Calculated properties

Pb2SSe in P3m1 / DFT-PBEsol / computed Eg (direct): 1.071 eV; vs expt.: PbS0.5Se0.5 (alloy, Fm-3m): band gap 0.33 eV (300 K)
ordered Ge0.5Sn0.5SSe, 2D slab / PET-OMAD-S (machine-learned potential) / softest optical mode frequency at q = 0 (negative if unstable): 72.93 cm-1
Ge2Si in No. 119 / DFT (LDA) / volume: 21.6 Å³/atom
Al8Cu3Rh in No. 5 / DFT-PBEsol / mean density of states in a window of roughly ±0.4 eV centred on EF: 0.362 states/eV per atom
CdI2 (cadmium iodide) in No. 137 / DFT (LDA) / VRH shear modulus G: 6.74 GPa / modulus of elasticity (Hill average): 17.77 GPa / elastic tensor component C11: 35.89 GPa / elastic tensor component C12: 6.17 GPa / elastic tensor component C13: 12.47 GPa; vs expt.: CdI2 (CdI2 type, P-3m1): shear modulus 8.51 GPa (298 K, Hill average from single-crystal constants, Brillouin scattering)
TlPbI2Br in P21/m / DFT (LDA) / computed Eg (direct): 1.562 eV
GeN4Sn2 in No. 11, +2% uniaxial deformation along [001], cell otherwise fixed / AM05 / energy difference ΔE with respect to the unstrained lattice: 3.494 meV atom⁻¹ / applied uniaxial stress (σ > 0 for tension): 3.595 GPa
Co3Pd2PtSi3 in No. 38 / DFT-PBEsol / ρ: 9.983 g/cm^3 / ⟨dNN⟩: 2.333 angstrom / a-axis length: 3.580 angstrom / cell parameter along the b axis: 10.36 angstrom / unit-cell edge length c: 5.999 angstrom / ⟨dNN⟩ (Pt site, 15-fold coordination): 2.787 angstrom
GeSiVZr in No. 25, constrained to the ZrTiSiGe lattice / DFT-PBE / computed band gap: 0.00 eV
AlAuPd6 in No. 123 / SevenNet-0 (machine-learned potential) / softest optical mode frequency at q = 0 (negative if unstable): 73.58 cm-1
ordered Sc0.4Ga0.4Al0.2N in No. 160 / MACE-MPA-0 (machine-learned potential) / VRH shear modulus G: 105.1 GPa / modulus of elasticity (Hill average): 271.1 GPa / elastic tensor component C11: 413.1 GPa / elastic tensor component C12: 151.1 GPa / elastic tensor component C13: 95.78 GPa / elastic tensor component C33: 423.3 GPa
ordered NiGe0.25Si0.75 in No. 38 / MS2 / computed band gap: 0.00 eV
K4ZnP2 in C2221, +1.5% biaxial strain in the (001) plane / DFT-PBEsol (remark: doubtful) / hole effective mass mh* harmonically averaged over directions: 4.338 m₀
Ag2AuCuIn12 in No. 25, under biaxial strain of -0.8% in the (100) plane / DFT-r2SCAN / a-axis length: 4.722 angstrom / cell parameter along the b axis: 5.926 angstrom / unit-cell edge length c: 13.89 angstrom / ρ: 7.923 g/cm^3 / ⟨dNN⟩: 2.789 angstrom / shortest Au–neighbor distance in the first coordination shell: 2.780 angstrom
Ag3Sn in No. 187 / WC / computed band gap: 0.00 eV; vs expt.: Ag3Sn (Pmmn): band gap 0 eV (a metal, no gap)
monoclinic hafnium oxide in No. 14, +1.5% axial strain in the [010] direction / vdW-DF-cx / hole effective mass mh* harmonically averaged over directions: 2.401 m₀